Simulation summary

Task: estimate the MGGAC result for trigonal ordered BeHg$_{0.5}$Zn$_{0.5}$Se$_2$ (space group P3m1, no. 156).
Answer: harmonic mean of the directional hole effective masses 0.502 m_e

Q: What does r²SCAN give for Cd2Zn3Te5 (space group R3m)?
A: The harmonic mean of the directional hole effective masses is 0.291 m_e.

Task: estimate the LDA result for zinc-blende CdTe.
Answer: harmonic mean of the directional hole effective masses 0.129 m_e, G$_H$ 15.03 GPa, VRH Young's modulus 40.68 GPa, elastic stiffness c11 58.36 GPa, elastic stiffness c12 40.21 GPa and elastic stiffness c44 21.07 GPa
Experiment gives it a hole mass of 0.72 mₑ (of the heavy hole), a shear modulus of 14.2 GPa, a Young's modulus of 37 GPa (zincblende), a C11 of 53.51 GPa (zincblende, 298 K), a C12 of 36.81 GPa (zincblende, 298 K) and a C44 of 20.4 GPa (cubic).

Q: What does MS0 give for monoclinic Sr$_2$LuBiO$_6$ (space group C2/m, no. 12) (remark: doubtful)?
A: The harmonic mean of the directional hole effective masses is 1.241 m_e.